wurtzite GaN (P63mc), +0.75% biaxial strain in the (0001) plane
functional: GFN1-xTB (tight binding)
remark: without LO-TO splitting
highest phonon wavenumber at q = 0 (without LO–TO splitting): 458 1/cm
experimental value: unstrained GaN (P63mc): highest zone-centre phonon = 692 cm⁻¹ (300 K, inelastic x-ray scattering)

Ge1 Hf1 O6 Sr2 (No. 225), constrained to the Sr₂HfSnO₆ lattice
functional: B3LYP
calculated direct band gap: 5.329 eV

Ag1 Lu1 S2 (No. 166)
functional: revTPSS
remark: without LO-TO splitting
highest phonon wavenumber at q = 0 (without LO–TO splitting): 300 1/cm

Nb1 Ni1 Si4 (No. 166)
functional: PET-OMat-S (machine-learned potential)
elastic tensor component C44: 86.47 GPa

Co6 Nb1 Ti1 (No. 123)
functional: PET-OMat-S (machine-learned potential)
ΔHf: -0.2 eV atom⁻¹

Nb1 P1 (No. 187)
functional: MACE-MPA-0 (machine-learned potential)
elastic tensor component C44: 146.8 GPa

C1 Cr1 Ti1 (No. 160)
functional: DFT-PBEsol
density of electronic states g(E) within roughly 0.2 eV on either side of the Fermi level: 0.832 states/eV per atom
average Fermi velocity: 2.383 10⁵ m/s
direction-averaged ωp: 3.506 eV
ħω_p,ab: 3.492 eV
Drude plasma energy ħω_p along the c axis: 3.534 eV
bulk resistivity × MFP, directional mean: 11.16 10⁻¹⁶ Ω m²

Ga1 In1 O3 (No. 8)
functional: DFT-PBEsol
calculated bandgap: 1.4 eV
experimental value: Ga1 In1 O3 (β-Ga2O3 type, C2/m): band gap = 3.3 eV (approximate)